Compound  Symmetry  Theory  Result  lab value
InAl<sub>3</sub>AsBi<sub>3</sub>  Amm2, orthorhombic  MGGAC  m<sub>e</sub>* 0.07 m0  -
La4Ti3O12  R-3  mBEEF  calculated band-gap energy 3.48 eV  optical gap 3.9 eV (at an unstated temperature, from a diffuse-reflectance Tauc plot, on a powder)
Heusler InCu<sub>2</sub>Ti  Fm-3m, cubic  DFT-PBEsol  bulk modulus B<sub>0</sub> 135 GPa  -
VNb2TaC4  Pmm2  DFT (r2SCAN)  DOS within ~0.2 eV of E<sub>F</sub> 0.414 states/eV per atom  -